Simulation summary

## tetragonal Ge1 O8 Si1 Zr2 in I4̄, tetragonal
PBE+D2 results
calculated widest gap near the Fermi level: 3.993 eV
calculated gap between filled and empty levels: 3.993 eV

## InAlN2 in P3m1
HSE results
calculated widest gap near the Fermi level: 1.672 eV
calculated gap between filled and empty levels: 1.672 eV
expt.: Al0.5In0.5N (alloy, wurtzite, P63mc): optical gap 2.56 eV (film, sputtered on sapphire, degenerate n-type 10^20-10^21 cm-3, Burstein-Moss shifted)

## alpha-quartz GeO2 in P3121, neutral H interstitial, 27-atom cell
SCAN results
calculated widest gap near the Fermi level: 3.452 eV
calculated gap between filled and empty levels: 0.000 eV
expt.: undoped GeO2 (hexagonal, quartz type, P3121): band gap 6.6 eV

## GeSi6 in Cm, C substituting for Ge (site 2 of 2), 1 in 6
RPBE results
remark: doubtful: the k-points may have missed a band edge, or a crossing of bands
calculated widest gap near the Fermi level: 0.602 eV
calculated gap between filled and empty levels: 0.602 eV

## orthorhombic Hf1 O8 Ti2 Zr1 in C222, orthorhombic, neutral missing O atom (next to 2 Ti and 1 Zr), calculated in a cell of 36 atoms
HSE results
remark: doubtful: the moment doesn't fit the electron count, so bands are partly filled on this k-mesh
calculated widest gap near the Fermi level: 3.408 eV
calculated gap between filled and empty levels: 0.000 eV
net spin moment of the cell: 1 μB
largest spin moment on one atom: 0.164 μB

## trigonal As1 Ga6 P5 in P3m1, trigonal
HSE results
calculated widest gap near the Fermi level: 1.847 eV
calculated gap between filled and empty levels: 1.847 eV

## wurtzite BP in P6₃mc, hexagonal
HSEsol results
calculated widest gap near the Fermi level: 1.648 eV
calculated gap between filled and empty levels: 1.648 eV
expt.: BP (F-43m): band gap 2.0 eV (298 K)

## orthorhombic Ge1 O8 Si3 in Cmmm, orthorhombic, neutral Ge-on-Si antisite defect (site 2 of 2), calculated in a cell of 24 atoms
revPBE results
calculated widest gap near the Fermi level: 3.391 eV
calculated gap between filled and empty levels: 3.391 eV

## α-Al₂O₃ in R3̄c, rhombohedral, neutral missing O atom, calculated in a cell of 40 atoms
PBE0+D4 results
calculated widest gap near the Fermi level: 5.841 eV
calculated gap between filled and empty levels: 5.841 eV
expt.: undoped Al2O3 (sapphire, R-3c): band gap 9.0 eV (300 K)

## orthorhombic In1 N3 Sc1 Y1 in Imm2, orthorhombic, In-site Hg, 1-in-5 doping, with -1% equibiaxial strain parallel to (100)
r2SCAN+rVV10 results
remark: doubtful
calculated widest gap near the Fermi level: 0.822 eV

## trigonal Ga4 S1 Se2 Te1 in P3m1, trigonal, S-site P, 1-in-4 replacement
PBE+D3(BJ) results
remark: doubtful
calculated widest gap near the Fermi level: 0.513 eV

## trigonal Ga1 In2 P3 in P3m1, trigonal, P-site Ge (next to 4 In), 8.33% Ge doping
r²SCAN results
calculated widest gap near the Fermi level: 0.465 eV
calculated gap between filled and empty levels: 0.000 eV

## rhombohedral Al1 O3 Y1 in R32, rhombohedral
WC results
calculated widest gap near the Fermi level: 4.074 eV
calculated gap between filled and empty levels: 4.074 eV

## phoenicochroite (CrPb₂O₅), neutral Cr-on-Pb antisite defect (5-fold site), calculated in a cell of 32 atoms
r²SCAN results
calculated widest gap near the Fermi level: 0.835 eV
calculated gap between filled and empty levels: 0.423 eV
expt.: CrPb2O5 (C2/m): band gap 2.4 eV (film, spectral photoconductivity)

## monoclinic Ge2 Pb1 Se4 Sn1 in Pm, monoclinic, neutral missing Ge atom (site 1 of 2), calculated in a cell of 32 atoms
rVV10 results
calculated widest gap near the Fermi level: 0.474 eV
calculated gap between filled and empty levels: 0.000 eV

## monoclinic Hf1 O8 Ti1 Zr2 in Pm, monoclinic, Ti-site Si, 1-in-4 replacement
HSE results
calculated widest gap near the Fermi level: 3.826 eV
calculated gap between filled and empty levels: 3.826 eV

## Sb2 Te3, Te-site P (3-fold site) in a sheet, 8.33% P doping
AM05 results
calculated widest gap near the Fermi level: 0.764 eV
calculated gap between filled and empty levels: 0.000 eV

## tetragonal Mn1 O4 Rh2 in I4₁/amd, tetragonal
HSE results
calculated widest gap near the Fermi level: 2.730 eV
calculated gap between filled and empty levels: 2.730 eV
largest spin moment on one atom: 4.489 μB

## rhombohedral C5 Si4 Ti1 in R3m, rhombohedral
r2SCANh results
calculated widest gap near the Fermi level: 1.799 eV
calculated gap between filled and empty levels: 1.799 eV

## trigonal Mo1 Se3 Te1 W1 in P3m1, trigonal
r2SCAN+D3(BJ) results
calculated widest gap near the Fermi level: 0.449 eV
calculated gap between filled and empty levels: 0.449 eV

## trigonal Bi2 Ge1 Sb2 Te7 in P3m1, trigonal, Sb-site Ti (site 2 of 2), 1-in-6 replacement
vdW-DF2 results
calculated widest gap near the Fermi level: 0.270 eV
calculated gap between filled and empty levels: 0.000 eV

## Cu2ZnSiSe4 in I-4
DFT-LDA results
calculated widest gap near the Fermi level: 0.615 eV
calculated gap between filled and empty levels: 0.615 eV
expt.: Cu2ZnSiSe4 (wurtz-stannite, Pmn21): band gap 2.2 eV (indirect, E parallel to c, extrapolated to 0 K)

## InGaN2 in P3m1
revTPSS results
remark: doubtful
calculated widest gap near the Fermi level: 0.447 eV
expt.: In0.5Ga0.5N (alloy, wurtzite, P63mc): band gap 1.75 eV (film, 295 K, optical absorption)

## monoclinic Al1 B4 Ga1 N6 in Pm, monoclinic, B-site Si (site 1 of 4), 1-in-8 replacement
HSE03 results
calculated widest gap near the Fermi level: 1.381 eV
calculated gap between filled and empty levels: 0.481 eV
net spin moment of the cell: 0.996 μB
largest spin moment on one atom: 0.073 μB